Calculated properties

Task: estimate the r2SCAN+D3(BJ) result for AgAlS2 (P3m1) (-1% biaxial strain in the (10-10) plane).
Answer: theoretical energy band gap 2.37 eV
In the lab, unstrained AgAlS2 (I-42d) shows a band gap of 3.13 eV (single crystal, room-temperature gap).

Task: estimate the LAK result for Rb1 Rh1 Te2 (No. 166) (cell parameters taken from KRhTe₂).
Answer: theoretical energy band gap 0.86 eV

Task: estimate the GW (G₀W₀@r2SCAN) result for scheelite ScVO₄ (biaxial ε∥ = -0.75%, (001) plane).
Answer: theoretical energy band gap 4.11 eV
In experiments on unstrained ScVO4 (I41/amd), the optical gap is 3.49 eV (77 K, lowest band of the luminescence excitation spectrum).

Q: What does DFT-HSE06 give for O6 Se1 Te1 (No. 148)?
A: The theoretical energy band gap is 2.58 eV.

Q: What does DFT-HSE06 give for C2 Si1 Ti1 (No. 115) (+2% uniaxial deformation along [001])?
A: The theoretical energy band gap is 0.93 eV.

Task: estimate the DFT-HSE06 result for Fr2NaGaCl5F (I4mm) (+5.4% shear strain between [110] and [001]).
Answer: theoretical energy band gap 4.41 eV

Task: estimate the TASK result for Ag1 B1 O2 (No. 122).
Answer: theoretical energy band gap 2.29 eV

Task: estimate the PBEsol+D3(BJ) result for Ag1 Br6 Ca2 Li1 (No. 146) (cell parameters taken from LiCa₂AgCl₆).
Answer: theoretical energy band gap 3.81 eV

Task: estimate the DFT-HSE06 result for Ni1 Pt2 W1 (No. 139) (cell parameters taken from WRu₂Ni).
Answer: theoretical energy band gap 0.00 eV

Task: estimate the r2SCAN+SOC result for YSc2In3Te6 (C2/m).
Answer: theoretical energy band gap 0.00 eV

Q: What does DD-PBE0 give for Cu1 Ga1 S2 (No. 166)?
A: The theoretical energy band gap is 1.49 eV.
When Cu1 Ga1 S2 (chalcopyrite, I-42d) is measured, the band gap is 2.5 eV (298 K, direct).

Task: estimate the DFT-HSE06 result for Ag2 La2 O5 (No. 12) (biaxial ε∥ = -1.5%, (100) plane).
Answer: theoretical energy band gap 0.00 eV

Task: estimate the r2SCAN+SOC result for Se2 Sn1 Ta1 (No. 187).
Answer: theoretical energy band gap 0.00 eV

Task: estimate the DFT-HSE06 result for B2 Ba1 Se6 Si1 (No. 1).
Answer: theoretical energy band gap 3.13 eV

Q: What does DFT-r2SCAN give for Pb1 S2 Se2 Sn5 Te2 (No. 38)?
A: The theoretical energy band gap is 0.26 eV.

Task: estimate the DFT (LDA) result for Cu1 Hf2 P3 (No. 115).
Answer: theoretical energy band gap 0.00 eV